| Compound | Symmetry | System | measured | Functional | Remark | Result |
|---|---|---|---|---|---|---|
| CdS<sub>2</sub>Te<sub>2</sub>Zn<sub>3</sub> | R3m, rhombohedral | - | - | r2SCAN | doubtful | average κ<sub>L</sub> at 300 K 2.918 W/m-K; κ<sub>ph</sub> ∥ c at 300 K 2.109 W/m-K |
| Pb4CGe3 | P3m1 | - | - | LDA | - | elastic stiffness c33 85.08 GPa; elastic stiffness c44 9.19 GPa; VRH Poisson's ratio 0.358; longitudinal wave velocity of the polycrystalline aggregate 2.745 km s⁻¹; transverse wave speed c<sub>T</sub> in a polycrystalline solid 1.289 km s⁻¹; θ<sub>D</sub> from elastic constants 147.4 K |
| silicon monotelluride | Cmc2<sub>1</sub>, orthorhombic | - | - | r2SCAN+D3(BJ) | - | unit-cell edge length a 3.833 Å; b 14.73 Å; c 4.061 Å; density 4.511 g/cc; mean NN distance 2.450 Å |
| K2AlGaTe4 | I-42m | - | - | HSE06 | - | elastic stiffness c13 6.75 GPa; elastic stiffness c33 62.01 GPa; elastic stiffness c44 10.20 GPa; VRH Poisson's ratio 0.239; longitudinal wave velocity of the polycrystalline aggregate 2.816 km s⁻¹; transverse wave speed c<sub>T</sub> in a polycrystalline solid 1.648 km s⁻¹ |
| MoSi<sub>2</sub>Ta<sub>2</sub> | P4/mbm, tetragonal | - | - | HSE06 | - | V/N 15 Å³ per atom |
| PtS<sub>4</sub>Sn | P-3m1, trigonal | - | - | SevenNet-0+D3(BJ) (machine-learned potential) | - | elastic stiffness c44 13.20 GPa; VRH Poisson's ratio 0.319 |
| Pt3Au6ZnHg2 | Cmm2 | - | - | r2SCAN | - | longest Hg–neighbour distance in the first coordination sphere 3.024 Å |
| CGe<sub>6</sub>Si | P3m1, trigonal | - | - | r2SCAN | - | formation enthalpy 0.3 eV/atom |
| Y4In3GaSe2 | Pm | +2.4% uniaxial strain along [010] | - | r2SCAN | without LO-TO splitting | highest optical phonon frequency at Γ 221 cm⁻¹ |
| InNi<sub>3</sub> | Pm-3m, cubic | +1% strain applied along the [110] axis | - | r2SCAN | - | density 9.509 g/cc; mean NN distance 2.614 Å; minimum first-shell coordination distance d<sub>min</sub> of Ni 2.614 Å; longest Ni–neighbour distance in the first coordination sphere 2.642 Å; average transverse strain -0.302 % |
| Ag<sub>2</sub>K | Imma, orthorhombic | - | - | HSE06 | - | calculated VBM–CBM gap 0.0 eV |
| AgAu<sub>2</sub>C<sub>6</sub>LiNa<sub>2</sub> | C2, monoclinic | - | - | r2SCAN | - | density 4.462 g/cc; mean NN distance 1.737 Å; unit-cell edge length a 11.27 Å; b 7.189 Å; c 6.631 Å; β (conventional cell) 119.7 degrees |
| niobium(IV) selenide | P4<sub>2</sub>/mnm, tetragonal | pressurized to 2.5 GPa | - | PBEsol | without LO-TO splitting | highest optical phonon frequency at Γ 291 cm⁻¹ |
| HfNi<sub>6</sub>Ta | P-6m2, hexagonal | - | - | r2SCAN | - | unit-cell edge length a 5.157 Å; c 4.259 Å; density 12.05 g/cc; mean NN distance 2.500 Å |
| BBe<sub>2</sub>F<sub>2</sub>KO<sub>3</sub> | R32, rhombohedral | - | volume 11.78 Å³/atom (diffraction) | r2SCAN | - | V/N 12 Å³ per atom |
| F<sub>2</sub>PtTe | P2<sub>1</sub>/m, monoclinic | - | - | GW (G0W0@PBE) | - | calculated VBM–CBM gap 1.6 eV |